First-principles data

Formula; Symmetry; System; Method; Remark; Result; experimental value
VPt₂S₄Te₂; C2/m; 2D sheet, 1L; r²SCAN+D3(BJ); doubtful; total magnetic moment per atom 0.14 Bohr magnetons per atom; -
TaRhCoZn(100) surface; I4̄m2; d_slab = 6.0 Å; r2SCAN; -; work function φ 4.58 eV; -
delta-Ni₅Ga₃; -; substitutional lead impurity at the gallium site (PbGa) (next to 4 Ga and 8 Ni), substitution level 1/12; HSE06; -; density of states within about 0.4 eV of the Fermi energy 0.338 states/eV per atom; -
HfVZrCrN₄; Pmm2; -; r2SCAN; -; "density of states within about 0.4 eV of the Fermi energy 0.283 states/eV per atom; spin polarisation of the electronic states near the Fermi level 13.49 %; isotropic shear modulus μ (Hill approximation) 162.5 GPa; modulus of elasticity (Hill average) 396.4 GPa; largest on-site spin moment 2.550 μ_B; Poisson's ratio ν_H in the Hill approximation 0.220"; -
Bi2Al4O9; Pbam; Ti substituting for Al (6-fold site), 1 in 8; r2SCAN; -; "total spin magnetic moment of the cell 0.944 μ_B; largest on-site spin moment 0.641 μ_B"; -
ScSe; P-6m2; -; PET-MAD-S 1.6 (machine-learned potential); -; atomic volume 20.6 Å^3/atom; ScSe (Fm-3m): volume = 20.09 Å³/atom (diffraction)
SrAuGa2Sn; Imm2; -; LDA; doubtful: it includes the strain energy of another functional's geometry; E_form -0.55 eV atom⁻¹; -
NaLiSn2Br6; R3; -; r2SCAN; -; "a 7.493 angstrom; lattice constant c 20.03 angstrom"; -